Lattice constant c, by material and method

ZrRu2 (P63/mmc)
- measured: 8.504 Å (C14)
- measured: 8.48 Å (hexagonal, X-ray diffraction)
- measured: 8.509 Å (MgZn2 type (C14))
- measured: 8.51 Å (C14)
- calculated, GGA-PBEsol: 8.483 Å
- calculated, r²SCAN: 8.576 Å

UCu2Ge2 (I4/mmm)
- measured: 10.229 Å (polycrystal, X-ray powder diffraction)
- measured: 10.207 Å (ThCr2Si2 type)
- calculated, GGA-PBEsol: 10.28 Å

Sr4In2N (I41/amd)
- measured: 30.67 Å (tetragonal)
- calculated, r²SCAN: 30.64 Å

Zr6FeSb2 (P-62m)
- measured: 3.663 Å (polycrystal, powder XRD)
- measured: 3.658 Å (polycrystal, powder X-ray diffraction)
- calculated, r²SCAN: 3.614 Å

KCd4As3 (R-3m)
- measured: 35.91 Å (200 K, diffraction)
- measured: 36.069 Å (single crystal, X-ray diffraction)
- calculated, r²SCAN: 36.19 Å

ThAu2 (P6/mmm)
- measured: 3.421 Å (diffraction)
- measured: 3.402 Å (AlB2 type)
- calculated, GGA-PBEsol: 3.373 Å
- calculated, r²SCAN: 3.451 Å

YAgTe2 (P3m1)
- measured: 7.03 Å (trigonal, CuScS2 type)
- calculated, r²SCAN: 7.333 Å
- calculated, GGA-PBEsol: 7.122 Å

C6H18B3Cl6N3Si3 (R3c)
- measured: 12.587 Å (diffraction)
- calculated, r2SCAN+D3(BJ): 12.19 Å

12R-PbI2 (R-3m)
- measured: 41.874 Å (diffraction)
- calculated, PBE+D3(BJ): 41.92 Å
- calculated, rVV10: 41.95 Å

1T-Gd2CCl2 (P-3m1)
- measured: 9.459 Å (diffraction)
- calculated, rVV10: 9.188 Å

Sr2Ti2As2OF2 (I4/mmm)
- measured: 19.42 Å
- calculated, r²SCAN: 19.54 Å
- calculated, GGA-PBEsol: 19.33 Å

Hf2TlC MAX phase
- measured: 14.62 Å (MAX phase)
- measured: 14.63 Å (Cr2AlC type (H-phase))
- calculated, r²SCAN: 14.74 Å

TlYbS2 (R-3m)
- measured: 22.47 Å (trigonal alpha-NaFeO2 type, powder diffraction)
- calculated, r²SCAN: 20.15 Å

Ce2O2Te (I4/mmm)
- measured: 12.904 Å (diffraction)
- measured: 12.947 Å (X-ray diffraction)
- measured: 12.892 Å (powder X-ray diffraction)
- calculated, GGA-PBE: 12.87 Å
- calculated, GGA-PBEsol: 12.63 Å

SnSSe (P-3m1)
- measured: 6.047 Å (CdI2 type (C6))
- measured: 6.048 Å (single crystal)
- calculated, PBE+D3(BJ): 11.81 Å
- calculated, r2SCAN+D3(BJ): 12.18 Å

KYbO2 (R-3m)
- measured: 18.4 Å (α-NaFeO2 type)
- calculated, HSE06: 18.55 Å